With LDA, we obtain for tantalum-site niobium (Nb(Ta)) (site 2 of 2) in Ta2YLaO8 (space group P2, No. 3) (sublattice concentration 1/4) a lattice constant a of 5.163 Å, a cell length b of 5.483 Å, a lattice constant c of 5.340 Å, an average bond length at the dopant site (6 nearest neighbors) of 2.013 Å and a ΔV/V (per-atom volumes) of -0.200 %.
With PBEsol, we obtain for ordered In0.5Ga0.25Al0.25N (space group I-4, No. 82) a lattice constant a of 4.732 Å and a lattice constant c of 9.280 Å.
Calculations on an atomically thin sheet of ordered ZrSSe0.5Te0.5 with PBE yield a lattice constant a of 3.781 Å, a cell length b of 6.558 Å and a thickness between the outermost atoms of 3.295 Å.
With PBE, we obtain for Se substituting for P (site 2 of 2) in In3P2As (space group P3m1) (12.5% Se) a lattice constant a of 4.307 Å, a lattice constant c of 10.46 Å, an average bond length at the dopant site (4 nearest neighbors) of 2.773 Å and a ΔV/V (per-atom volumes) of 2.666 %.
With PBE, we obtain for Hg3Li (space group P63/mmc) a lattice constant a of 6.589 Å and a lattice constant c of 4.794 Å. Experiment gives Hg3Li (P63/mmc) a = 6.25, c = 4.8 Å.
Calculations on tin-site bismuth (Bi(Sn)) (site 2 of 3) in Sn3S2Se4 (space group P3m1, No. 156) (sublattice concentration 1/12) with r2SCAN+D3(BJ) yield a lattice constant a of 3.786 Å, a lattice constant c of 18.51 Å, an average bond length at the dopant site (6 nearest neighbors) of 2.773 Å and a ΔV/V (per-atom volumes) of 1.036 %.
With PBE, we obtain for Si substituting for In in ScInGa2O6 (space group R3) (1 in 4) a lattice constant a of 5.240 Å, a lattice constant c of 14.04 Å, an average bond length at the dopant site (6 nearest neighbors) of 1.873 Å and a ΔV/V (per-atom volumes) of -1.272 %.
With PBE, we obtain for NdLaH6 (space group R-3m, No. 166) a lattice constant a of 3.866 Å and a lattice constant c of 18.94 Å.
With PBE, we obtain for Cd3MnS4 (space group I-42m) a lattice constant a of 5.837 Å and a lattice constant c of 11.63 Å.
Calculations on F substituting for N in rock-salt ZrN (space group Fm-3m) (1 in 16) with PBEsol yield a lattice constant a of 4.572 Å, an average bond length at the dopant site (6 nearest neighbors) of 2.462 Å and a ΔV/V (per-atom volumes) of 1.168 %.
Calculations on Ni6Pt (space group C2/m, No. 12) with PBEsol yield a lattice constant a of 10.74 Å, a cell length b of 2.554 Å, a lattice constant c of 6.112 Å, a mass density of 11.63 g/cm3, a ⟨dNN⟩ of 2.448 Å and a conventional unit cell angle β of 111.2 deg.
Calculations on P substituting for O (site 2 of 2) in SrHfO3 (space group Pnma) (8.33% P) with PBEsol yield a lattice constant a of 5.734 Å, a cell length b of 8.758 Å, a lattice constant c of 5.746 Å, an average bond length at the dopant site (2 nearest neighbors) of 2.511 Å and a ΔV/V (per-atom volumes) of 7.539 %.
Calculations on TaSe2 (space group P63/mmc, No. 194) with PBE+D3(BJ) yield a lattice constant a of 3.425 Å and a lattice constant c of 12.70 Å. Measurements on TaSe2 (P63/mmc) find a = 3.437 Å (2H).
With PBE, we obtain for selenium-site bismuth (Bi(Se)) (site 4 of 10) in HgZn3Cd8S2Se10 (space group P1, No. 1) (sublattice concentration 1/10) a lattice constant a of 8.215 Å, a cell length b of 8.457 Å, a lattice constant c of 11.26 Å, an average bond length at the dopant site (4 nearest neighbors) of 2.783 Å and a ΔV/V (per-atom volumes) of 2.483 %.
Calculations on copper-site nickel (Ni(Cu)) in Al5CuW2 (space group Cmmm, No. 65) (+1.6% biaxial strain in the (110) plane, 1/4 doping) with PBE yield a lattice constant a of 5.319 Å, a cell length b of 5.435 Å, a lattice constant c of 8.382 Å, an average bond length at the dopant site (12 nearest neighbors) of 2.720 Å and a ΔV/V (per-atom volumes) of -0.199 %.
With PBEsol, we obtain for niobium-site tungsten (W(Nb)) in ordered LiTa0.5Nb0.5O3 (space group R-3, No. 148) (sublattice concentration 1/4) a lattice constant a of 5.167 Å, a lattice constant c of 13.73 Å, an average bond length at the dopant site (6 nearest neighbors) of 1.934 Å and a ΔV/V (per-atom volumes) of 0.056 %.
Calculations on MnMgO2 (space group C2/m, No. 12) with r2SCAN yield a lattice constant a of 5.231 Å, a cell length b of 3.049 Å and a lattice constant c of 5.326 Å.
With PBEsol, we obtain for ordered Mg0.5Cd0.5Sn0.5Si0.5O3 (space group R3, No. 146) a lattice constant a of 5.125 Å and a lattice constant c of 14.02 Å.
Calculations on TaW2MoSi8 (space group P2/m) with r2SCAN yield a lattice constant a of 4.557 Å, a cell length b of 4.559 Å and a lattice constant c of 7.896 Å.
With PBEsol, we obtain for ilmenite NaSbO3 (space group R-3, No. 148) a lattice constant a of 5.335 Å and a lattice constant c of 16.02 Å. In the lab, it shows a = 5.301, c = 15.932 Å (diffraction).
With PBEsol, we obtain for NiPtCo (space group P4/nmm, No. 129) a lattice constant a of 2.630 Å, a lattice constant c of 10.49 Å, a mass density of 14.31 g/cm3, a ⟨dNN⟩ of 2.491 Å and a minimum nearest-neighbour distance of 2.421 Å.
With r2SCAN, we obtain for Sr2NBr (space group R-3m, No. 166) a lattice constant a of 3.937 Å and a lattice constant c of 22.00 Å. Experiment gives it a = 3.932, c = 21.838 Å (diffraction).
With PBEsol, we obtain for a (110) slab of InAs (with a thickness of about 11 Å) a lattice constant a of 4.304 Å, a cell length b of 6.087 Å, a ⟨dNN⟩ of 2.622 Å and a thickness between the outermost atoms of 9.110 Å.
Calculations on In2GaAl2P5 (space group Cm) with r2SCAN yield a lattice constant a of 6.904 Å, a cell length b of 3.986 Å and a lattice constant c of 16.47 Å.
Calculations on a (001) slab of MoSi2 (with a thickness of about 8 Å) with LDA yield a lattice constant a of 3.176 Å, a ⟨dNN⟩ of 2.508 Å and a thickness between the outermost atoms of 6.229 Å.
Calculations on Fe substituting for Mo (site 1 of 4) in Mo4S7Te (space group Pm) (25% Fe) with PBE+D3(BJ) yield a lattice constant a of 5.509 Å, a cell length b of 3.144 Å, a lattice constant c of 12.31 Å, an average bond length at the dopant site (6 nearest neighbors) of 2.401 Å and a ΔV/V (per-atom volumes) of -2.075 %.
Calculations on barium-site lanthanum (La(Ba)) in CuBa2HgO4 (space group P4/mmm, No. 123) (sublattice concentration 1/8) with PBEsol yield a lattice constant a of 3.874 Å, a lattice constant c of 9.421 Å, an average bond length at the dopant site (8 nearest neighbors) of 2.577 Å and a ΔV/V (per-atom volumes) of -1.101 %.
With PBE+D3(BJ), we obtain for Ta substituting for Sn (site 1 of 2) in SnPtS4 (space group P3m1) (1 in 6) a lattice constant a of 3.606 Å, a lattice constant c of 21.72 Å, an average bond length at the dopant site (6 nearest neighbors) of 2.466 Å and a ΔV/V (per-atom volumes) of -0.383 %.
Calculations on RbCsGeF6 (space group F-43m, No. 216) with PBE yield a lattice constant a of 9.008 Å, a mass density of 3.680 g/cm3, a ⟨dNN⟩ of 2.142 Å and a minimum nearest-neighbour distance of 1.837 Å.
Calculations on Sn5S7Se3 (space group P3m1) with PBE+D3(BJ) yield a lattice constant a of 3.720 Å and a lattice constant c of 29.32 Å.
Calculations on Al5In (space group C2/m, No. 12) with PBE yield a lattice constant a of 5.079 Å, a cell length b of 9.107 Å and a lattice constant c of 4.998 Å.
With PBEsol, we obtain for NbTaMo2 (space group I4/mmm) (under -3% of biaxial strain in the (001) plane) a lattice constant a of 4.379 Å and a lattice constant c of 6.556 Å.